Computed values

tetragonal CoNi4Si10 (I4/m, no. 87) (ε_biax = +1% in the (001) plane) was studied in LAK, where its calculated electronic band gap equals 0.00 eV. Within SevenNet-l3i5 (machine-learned potential), Ba2ZrSnO6 (P4/mmm) (on the lattice of Sr2ZrSnO6) is found to have an elastic constant C44 of 90.65 GPa. rock-salt LaTe (Fm-3m, no. 225) was studied in PET-OMAD-S (machine-learned potential), where its volume per atom equals 32.6 Å^3/atom. In experiments on it, the volume is 32.91 Å³/atom (diffraction). hexagonal ScCo4Si (P-6m2, no. 187) was studied in MACE-MPA-0 (machine-learned potential), where its G_H equals 65.79 GPa, its Hill-averaged Young's modulus equals 173.7 GPa, its elastic constant C11 equals 236.2 GPa, its elastic constant C12 equals 105.3 GPa, its elastic constant C13 equals 125.3 GPa and its elastic constant C33 equals 272.4 GPa. tetragonal Ru2Ni3Zn (P4/mmm, no. 123) was studied in DFT (PBEsol) (remark: doubtful), where its DOS near E_F (about ±0.4 eV) equals 1.109 states/eV per atom. cubic SrSe (Fm-3m, no. 225) was studied in PBE+D3(BJ), where its calculated min. direct gap equals 2.663 eV. In the lab, SrSe (Fm-3m) shows a smallest direct gap of 4.47 eV (NaCl type, single crystal, 2 K, direct gap at X point). Within DFT (PBE), VNiP (F-43m) is found to have a volume per atom of 13.5 Å^3/atom. Within DFT (LDA), orthorhombic ordered W0.5Mo0.5N (Pmm2, no. 25) (ε_biax = -1% in the (010) plane) is found to have a DOS near E_F (about ±0.2 eV) of 0.490 states/eV per atom, a mean carrier speed at the Fermi energy of 5.826 10⁵ m/s, an elastic strain energy of 4.819 meV atom⁻¹ and an avg. in-plane stress (+ = tension) of -7.251 GPa. Within DFT (LDA), hexagonal W3ReSe8 (P-6m2, no. 187) (-1.6% [11-20] uniaxial strain) is found to have a DOS near E_F (about ±0.4 eV) of 0.243 states/eV per atom. Within DFT (PBEsol), trigonal AuSbO2 (P3m1, no. 156) is found to have a ΔH_f of -0.39 eV per atom. Within DFT (PBEsol), Mg2PtPb (P63/mmc) (at 0.5 GPa) is found to have a DOS near E_F (about ±0.2 eV) of 0.194 states/eV per atom. Within DFT (PBE), tetragonal ordered Fe2Sb0.5As0.5 (P4mm, no. 99) (ε_biax = -3.6% in the (110) plane) is found to have a DOS near E_F (about ±0.2 eV) of 0.860 states/eV per atom, a spin polarization ratio near the Fermi energy of -31.96 % and a max. atomic spin moment m_s of 2.318 μ_B. Within MACE-MPA-0 (machine-learned potential), orthorhombic TiNiGe (Pnma, no. 62) is found to have a ΔH_f of -0.68 eV per atom. Within PBE+D3(BJ), 1T-PtSe2 (P-3m1, no. 164) (ε_biax = -1.5% in the (0001) plane) is found to have an a-axis lattice constant of 3.715 angstrom, a unit cell dimension c of 4.926 angstrom, a ρ of 9.955 g/cc, a mean distance to the closest neighbouring atom of 2.514 angstrom, a minimum first-shell distance around Pt of 2.514 angstrom and a longest Pt–neighbour distance in the first coordination sphere of 2.514 angstrom. As measured, unstrained PtSe2 (CdI2 type (C6), P-3m1) has a = 3.72, c = 5.06 Å. As measured, unstrained PtSe2 (P-3m1) has a density of 9.53 g/cm³. MnPt2Ni9 (P4/mmm) was studied in DFT (PBEsol), where its volume per atom equals 11.4 Å^3/atom. Within DFT (PBE), L1₂-ordered AgPt3 (-4.5% [001] uniaxial strain) is found to have a DOS near E_F (about ±0.2 eV) of 0.908 states/eV per atom, a mean carrier speed at the Fermi energy of 4.167 10⁵ m/s, an elastic strain energy of 10.13 meV atom⁻¹ and an applied uniaxial stress (σ > 0 for tension) of -4.093 GPa. Within DFT (r2SCAN), Zn2HfSiO6 (P21/c) is found to have a volume per atom of 9.7 Å^3/atom. monoclinic Pt2S2SeTe (Cm, no. 8) (-1% [010] uniaxial strain) was studied in PBE+D3(BJ), where its volume per atom equals 19.7 Å^3/atom. Within rev-vdW-DF2, Mg2CdSn5Se8 (Pm) is found to have a minimum first-shell distance around Cd of 2.596 angstrom and a longest Cd–neighbour distance in the first coordination sphere of 2.751 angstrom. cubic SnPbS2 (Fd-3m, no. 227) was studied in HSEsol (remark: doubtful: the step to a band edge, which was taken from another method's bands, may not hold here), where its calculated electronic band gap equals 0.00 eV. In the lab, SnPbS2 (Pnma) shows an optical gap of 1.05 eV. Within PET-OMAD-S (machine-learned potential), rhombohedral InBN2 (R3m, no. 160) is found to have a volume per atom of 10.5 Å^3/atom. Within DFT (PBE), Heusler Cu2NiSn is found to have a ΔH_f of 0.04 eV per atom. In experiments on Cu2NiSn (alloy, Fm-3m), the formation enthalpy is -56.39 kJ/mol (298 K, tin solution drop calorimetry). Within MACE-MPA-0 (machine-learned potential), monoclinic PtCu3 (C2/m, no. 12) is found to have a volume per atom of 13.1 Å^3/atom. TiGeSi (F222) (-3% uniaxial strain along [001]) was studied in PET-OMat-S (machine-learned potential), where its elastic strain energy equals 14.09 meV atom⁻¹ and its applied uniaxial stress (σ > 0 for tension) equals -10.17 GPa. rhombohedral Sr2HgB2O6 (R-3m, no. 166) (-3% biaxial strain in (0001), no Poisson relaxation) was studied in DFT (PBEsol), where its m_e* equals 0.39 m_0. L12 TaCo3 (Pm-3m, no. 221) (ε_biax = -3% in the (111) plane) was studied in EAM (force field), where its volume per atom equals 11.9 Å^3/atom. Experiment gives unstrained TaCo3 (Pm-3m) a volume of 12.36 Å³/atom (diffraction). tetragonal ZnIn2Te4 (I-4, no. 82) (ε_biax = -1% in the (001) plane) was studied in PET-OMAD-S (machine-learned potential), where its volume per atom equals 32.3 Å^3/atom. Within HSE06@PBE, monoclinic LiBiZr2O6 (C2/m, no. 12) is found to have a calculated electronic band gap of 3.91 eV. monoclinic ordered Ta0.5Nb0.5C (Cm, no. 8) was studied in DFT (PBE), where its ρ equals 10.99 g/cc, its mean distance to the closest neighbouring atom equals 2.225 angstrom, its a-axis lattice constant equals 13.82 angstrom, its lattice parameter b equals 3.168 angstrom, its unit cell dimension c equals 6.337 angstrom and its interaxial angle β in the conventional cell equals 103.3 deg. Within DFT (PBE), β-Zn2P2O7 (C2/m, no. 12) is found to have a m_h* (harmonic average over directions) of 1.422 m_0. hexagonal ordered SnS0.5Se1.5 (P-6m2, no. 187) was studied in LAK (remark: doubtful), where its DOS near E_F (about ±0.4 eV) equals 0.320 states/eV per atom. Within DFT (r2SCAN), hexagonal CdGa2SnO6 (P-6m2, no. 187) (lattice parameters set to CdIn2SnO6 values) is found to have a DOS near E_F (about ±0.2 eV) of 0.085 states/eV per atom.